Simulation summary

| formula | symmetry | case | lab value | theory | remark | V/N [A^3/atom] |
|---|---|---|---|---|---|---|
| Ga<sub>2</sub>InP<sub>3</sub> | I-4m2 | -2.4% strain applied along the [100] axis | - | rev-vdW-DF2 | - | 22 |
| TiBiFe2O6 | R3 | at 3 GPa | - | PBE | - | 12 |
| Cd2SSe | P3m1 | at 0.5 GPa | - | SevenNet-l3i5 (machine-learned potential) | - | 28 |
| wurtzite InN | - | -4.5% isotropic strain within the (10-10) plane | unstrained InN (P63mc): volume = 15.39 Å³/atom (diffraction) | PBEsol | - | 15 |
| Ge2SbGaTe5 | P3m1 | +3% biaxial strain in the (0001) plane | - | rev-vdW-DF2 | - | 29 |
| Ni<sub>2</sub>PtFe | F-43m | - | - | PBEsol | doubtful | 12 |
| Pb<sub>2</sub>RbPBr<sub>2</sub> | P-6m2 | +2% isotropic strain within the (0001) plane | - | r²SCAN | - | 34 |
| HfMoCN | P3m1 | - | - | LDA | - | 11 |
| BiCu | P6<sub>3</sub>/mmc | +1.2% strain applied along the [1-100] axis | - | PBEsol | - | 21 |
| TaScPb<sub>2</sub>S<sub>6</sub> | C2/m | - | - | PBE | - | 23 |
| InSe | P6<sub>3</sub>mc | - | - | PBEsol | - | 31 |
| NbTiC<sub>2</sub> | P4/mmm | - | - | PBE | - | 11 |
| rock salt LiF | - | external pressure of 6 GPa | LiF (Fm-3m) at ambient pressure: volume = 8.17 Å³/atom (diffraction) | LAK | - | 7 |
| MnHgTe<sub>2</sub> | P-4m2 | +0.75% isotropic strain within the (001) plane | - | LDA | - | 31 |
| GaIn<sub>3</sub>TeSe<sub>3</sub> | P3m1 | external pressure of 0.5 GPa | - | PET-OMat-S+D3(BJ) (machine-learned potential) | - | 29 |
| VInC<sub>2</sub> | R3m | - | - | PET-MAD-S 1.6 (machine-learned potential) | - | 14 |
| Ni5CuSn6 | P-3m1 | - | - | PBEsol | - | 17 |
| PbMgPAs | R3m | - | - | PET-MAD-S 1.6 (machine-learned potential) | - | 28 |
| Ga<sub>4</sub>S<sub>3</sub>Te<sub>3</sub> | Immm | external pressure of 1 GPa | - | r²SCAN | - | 22 |
| GaAlAsBi | R3m | -0.5% isotropic strain within the (11-20) plane | - | PET-OMAD-S (machine-learned potential) | - | 27 |
| Zr<sub>2</sub>Ta<sub>2</sub>C<sub>3</sub>Si | R3m | - | - | LDA | - | 13 |
| ZrTiPb<sub>2</sub>O<sub>6</sub> | P4/mcc | - | - | PBEsol | - | 13 |
| Sc<sub>2</sub>GaH<sub>9</sub> | P-3m1 | - | - | PET-OMat-S (machine-learned potential) | - | 13 |
| Cd<sub>5</sub>S<sub>3</sub>Se<sub>2</sub> | R3m | - | - | Stillinger-Weber (force field) | - | 26 |
| Al<sub>4</sub>Sb<sub>3</sub>As | P-43m | - | - | PET-OMAD-S (machine-learned potential) | - | 27 |
| MoGe | P2<sub>1</sub>3 | - | - | MACE-MPA-0 (machine-learned potential) | - | 16 |
| Ta2NbPN2 | Pm | - | - | PBEsol | - | 13 |
| nitratine (NaNO<sub>3</sub>) | - | external pressure of 3 GPa | NaNO3 (R-3c) at ambient pressure: volume = 12.48 Å³/atom (293 K, diffraction) | PET-MAD-S 1.6 (machine-learned potential) | - | 11 |
| TiPt | P4/mmm | - | TiPt (Pm-3m): volume = 16.26 Å³/atom (diffraction) | PBEsol | - | 15 |
| marcasite-type RuP<sub>2</sub> | Pnnm | - | volume = 14.42 Å³/atom (diffraction) | r2SCAN+rVV10 | - | 14 |
| TiHfSr<sub>2</sub>O<sub>6</sub> | Pmm2 | - | - | MACE-MPA-0 (machine-learned potential) | - | 13 |
| NbTaC<sub>2</sub> | P-6 | - | - | r²SCAN | - | 12 |